DFT results

Ag2 Bi1 O4 Sb1 in C2 was studied in GW (G₀W₀@HSE06), where its calculated Eg^dir equals 2.268 eV.
HfZr6In in Amm2 (+1.6% uniaxial strain along [001]) was studied in HSE06 hybrid DFT, where its calculated bandgap equals 0.0 eV.
Ga2 Mg3 Pd4 in P-3m1 was studied in PET-MAD-S 1.6 (machine-learned potential) (remark: without LO-TO splitting), where its top zone-centre optical mode equals 326 cm-1.
Within DFT-LDA, Al3 Co2 Fe1 in I4/mmm is found to have an E_form of -0.6 eV per atom.
Within AK13, Al2 In1 N4 Y1 in P3m1 is found to have a calculated bandgap of 2.3 eV.
Li1 Na1 S2 Zn1 in P3m1 (-0.75% isotropic strain within the (0001) plane) was studied in r2SCAN meta-GGA, where its calculated bandgap equals 2.5 eV. Measurements on unstrained Li1 Na1 S2 Zn1 (alloy, P-3m1) find a band gap of 3.41 eV (UV-Vis transmission).
Within rev-vdW-DF2, Ir2 Ni1 Pb2 Si1 Ti3 in Amm2 is found to have a calculated bandgap of 0.0 eV.
ordered In0.5Ga0.5As in Cmmm was studied in mBEEF (remark: doubtful: it includes the strain energy of another functional's geometry), where its E_form equals 0.2 eV per atom.
NbIr2Co in Amm2 was studied in r2SCAN meta-GGA, where its volume per atom equals 14 Å³ per atom.
Within r2SCAN+rVV10, Ba3ZrTi2O9 in Amm2 (at 12 GPa) (remark: doubtful) is found to have a hole effective mass mh* harmonically averaged over directions of 1.351 m₀.
Within MACE-MPA-0 (machine-learned potential), MgCdZn2O4 in R3m (+3% biaxial strain in the (11-20) plane) is found to have an energy difference ΔE with respect to the unstrained lattice of 13.62 meV/atom and an average in-plane stress (tensile positive) of 5.412 GPa.
Within MACE-MPA-0 (machine-learned potential), ordered CuAl0.5In2.5P2S2 in I-42m is found to have an elastic constant C44 of 38.69 GPa, a Poisson's ratio (Voigt–Reuss–Hill average) of 0.320, a longitudinal acoustic velocity (polycrystalline average) of 4.921 km/s, a transverse elastic wave velocity in the polycrystal of 2.530 km/s and a θD from elastic constants of 294.6 K.
Within rVV10, Ne in Im-3m (remark: doubtful: two programs disagree under rVV10) is found to have a hole effective mass mh* harmonically averaged over directions of 5.090 m₀.
Mo2 Nb1 Ni1 in R-3m was studied in r2SCAN meta-GGA, where its volume per atom equals 15 Å³ per atom.
Within r2SCAN meta-GGA, Co3 Ni1 Ta1 Ti1 in R3m (remark: doubtful) is found to have an E_form of -0.2 eV per atom.
Within r2SCAN meta-GGA, Ag1 Al2 Cu4 Ni1 in Pm (lattice fixed to that of AgCu4NiSn2) is found to have a density of states within about 0.2 eV of the Fermi energy of 0.395 states/eV per atom.